Simulation summary

Formula; Space group; experiment; Method; Remark; Result
P2/c Lu2WO6(100) on Pa-3 FeS2(100); -; -; r2SCAN+rVV10 with HSE06 band edges; -; "valence band offset ΔEv (positive if lower in FeS2) -1.65 eV; conduction band offset ΔEc (positive if lower in FeS2) 0.852 eV"
P-3m1 TiSe2(0001) on Im-3m Ta(110), fit 2; -; -; r2SCAN+rVV10; -; "work of interfacial separation 2.15 J/m^2; shortest film–substrate distance 2.57 Å; work function difference (TiSe2 minus Ta) 0.506 eV"
Nb5GaSn2; I4/mcm; volume 18.13 Å³/atom (diffraction); r²SCAN; -; atomic volume 18.4 Å³ per atom
tetragonal Ti5Te4 (110) on a cubic RbI (100) substrate, coincidence cell 2; -; -; r2SCAN+rVV10; -; "shortest film–substrate distance 3.15 Å; interfacial dipole energy 0.962 eV"
Lu3W–amorphous SiO2 interface; -; -; r²SCAN; a learned potential made the glass; "Φm,eff 3.25 eV; work function of the separated electrode 2.95 eV; unrelaxed Wad 3.17 J/m^2"
Cmc21 Si2N2O(100) on Pbcm PbO(100); -; -; r2SCAN+rVV10 with HSE06 band edges; -; "valence band offset ΔEv (positive if lower in PbO) -2.01 eV; conduction band offset ΔEc (positive if lower in PbO) 1.74 eV"
rhombohedral intermetallic Sr2MgNi16; R3m, rhombohedral; -; r²SCAN; -; atomic volume 13.1 Å³ per atom
cubic InP (110) on a hexagonal SrIn2P2 (10-10) substrate; -; -; r2SCAN+rVV10 with HSE06 band edges; -; "valence band offset ΔEv (positive if lower in SrIn2P2) -1.45 eV; conduction band offset ΔEc (positive if lower in SrIn2P2) -1.08 eV"
body-centered cubic Na (110) on a trigonal ZrTe2 (0001) substrate; -; -; r2SCAN+rVV10; -; "work of interfacial separation 1.04 J/m^2; shortest film–substrate distance 3.00 Å; work function difference (Na minus ZrTe2) -2.07 eV"
face-centered cubic Au (111) on a rhombohedral LaAlO3 (11-20) substrate; -; -; r2SCAN+rVV10; this method failed a lab check: work of separation; work of interfacial separation 0.815 J/m^2
hexagonal Zr (10-11) on top of tetragonal Ba2PbO4 (001); -; -; r2SCAN+rVV10 with HSE06 band edges; this method failed a lab check: a barrier's change between two metals on one substrate; "barrier height ΦBn -0.583 eV; barrier height ΦBp 2.99 eV"
hexagonal MnBi (10-10) on top of NaCl-type KI (110); -; -; r2SCAN+rVV10 with HSE06 band edges; this method failed a lab check: a barrier's change between two metals on one substrate; "barrier height ΦBn 1.92 eV; barrier height ΦBp 2.79 eV"
orthorhombic RuB2 (110) on a tetragonal ZnGa2S4 (100) substrate; -; -; r2SCAN+rVV10; this method failed a lab check: work of separation; work of interfacial separation 1.16 J/m^2
cubic BaSe (100) on a rhombohedral RbLuO2 (10-11) substrate, coincidence cell 2; -; -; r2SCAN+rVV10; -; "work of interfacial separation 0.334 J/m^2; shortest film–substrate distance 2.66 Å; interfacial dipole energy 2.52 eV"
Co (0001)/ZrN (001) (rock salt type); -; -; r2SCAN+rVV10; -; "work of separation (WoS) 2.95 J/m^2; work of adhesion Wad (at most 2γ_metal) 2.95 J/m^2; equilibrium wetting angle θeq 81.0 deg; separation between the metal and substrate slabs 2.24 Å"
tetragonal barium peroxide; I4/mmm, tetragonal; -; TASK; -; calculated TASK lowest direct band gap minus fundamental band gap 0.00 eV